First-principles data

A neutral native oxygen interstitial in trigonal MgZn3O4 (No. 156) (calculated in a cell of 32 atoms) was studied in HSE06@PBE, where its calculated largest eigenvalue gap in the neighborhood of the Fermi level equals 3.174 eV and its calculated energy separation between the highest filled and lowest empty states equals 3.174 eV. When MgZn3O4 (alloy, P63mc) is measured, the band gap is 3.83 eV (film, optical absorption). Within PBE, O substituting for N in zinc-blende GaN (F-43m) (1 in 16) is found to have a calculated largest eigenvalue gap in the neighborhood of the Fermi level of 1.302 eV and a calculated energy separation between the highest filled and lowest empty states of 0.000 eV. In the lab, undoped GaN (zincblende, F-43m) shows a band gap of 3.23 eV (direct, modulated photoreflectance). A neutral sulfur vacancy (site 4 of 4) in orthorhombic W3MoS8 (No. 25) (calculated in a cell of 24 atoms) was studied in rev-vdW-DF2, where its calculated largest eigenvalue gap in the neighborhood of the Fermi level equals 0.240 eV and its calculated energy separation between the highest filled and lowest empty states equals 0.240 eV. Experimentally, Mo0.25W0.75S2 (alloy, P63/mmc) has an optical gap of 1.9 eV (1 layer, reflectance contrast at room temperature). rhombohedral YAl4N5 (No. 166) was studied in PBEsol, where its calculated largest eigenvalue gap in the neighborhood of the Fermi level equals 0.310 eV and its calculated energy separation between the highest filled and lowest empty states equals 0.310 eV. tetragonal GeSiC2 (No. 115) was studied in r2SCAN, where its calculated largest eigenvalue gap in the neighborhood of the Fermi level equals 1.809 eV and its calculated energy separation between the highest filled and lowest empty states equals 1.809 eV. CdZn4SSe4 (Cm) was studied in PBE0@PBE, where its calculated largest eigenvalue gap in the neighborhood of the Fermi level equals 2.546 eV and its calculated energy separation between the highest filled and lowest empty states equals 2.546 eV. β-K2SO4-type Ba2SiO4 was studied in AM05, where its calculated largest eigenvalue gap in the neighborhood of the Fermi level equals 4.894 eV and its calculated energy separation between the highest filled and lowest empty states equals 4.894 eV. Within rSCAN, cubic LiAg3Cl4 (No. 215) is found to have a calculated largest eigenvalue gap in the neighborhood of the Fermi level of 2.308 eV and a calculated energy separation between the highest filled and lowest empty states of 2.308 eV. Within LDA, hexagonal Ga2SeS (No. 187) is found to have a calculated largest eigenvalue gap in the neighborhood of the Fermi level of 0.971 eV and a calculated energy separation between the highest filled and lowest empty states of 0.971 eV. As substituting for S in rock-salt MgS (Fm-3m) (12.5% As) was studied in PBE, where its calculated largest eigenvalue gap in the neighborhood of the Fermi level equals 1.620 eV and its calculated energy separation between the highest filled and lowest empty states equals 0.000 eV. Oxygen-site fluorine (next to 1 Ge, 1 Mg and 2 Zn) in orthorhombic MgZnGeO4 (No. 74) (substitution level 1/16) was studied in LDA, where its calculated largest eigenvalue gap in the neighborhood of the Fermi level equals 1.015 eV and its calculated energy separation between the highest filled and lowest empty states equals 0.000 eV. Within PBE0@PBE, sulfur-site tellurium (site 2 of 2) in trigonal Mg3S2Se (No. 156) (substitution level 1/8) is found to have a calculated largest eigenvalue gap in the neighborhood of the Fermi level of 4.165 eV and a calculated energy separation between the highest filled and lowest empty states of 4.165 eV. Tungsten-site vanadium (next to 6 S) in hexagonal WSSe (No. 187) (substitution level 1/8) was studied in LDA, where its calculated largest eigenvalue gap in the neighborhood of the Fermi level equals 0.613 eV and its calculated energy separation between the highest filled and lowest empty states equals 0.000 eV. In experiments on WSSe (P3m1), the optical gap is 1.89 eV (film, 1 layer, 4 K, reflectance contrast and photoluminescence). Within PBE, oxygen-site phosphorus (site 3 of 4) in monoclinic CsHSO4 (No. 14) (substitution level 1/16) is found to have a calculated largest eigenvalue gap in the neighborhood of the Fermi level of 2.773 eV and a calculated energy separation between the highest filled and lowest empty states of 0.629 eV. Within revPBE+D3(BJ), trigonal MgZnO2 (No. 156) is found to have a calculated largest eigenvalue gap in the neighborhood of the Fermi level of 1.808 eV and a calculated energy separation between the highest filled and lowest empty states of 1.808 eV. In experiments on Mg0.5Zn0.5O (alloy), the band gap is 4.5 eV (film, metastable solid solution). Within r2SCAN0, neutral antisite selenium on the tin sublattice (site 1 of 2) in trigonal SnSSe (No. 156) (calculated in a cell of 24 atoms) is found to have a calculated largest eigenvalue gap in the neighborhood of the Fermi level of 2.235 eV and a calculated energy separation between the highest filled and lowest empty states of 2.235 eV. Experimentally, SnSSe (alloy, P-3m1) has a band gap of 1.59 eV (nanostructure, diffuse reflectance).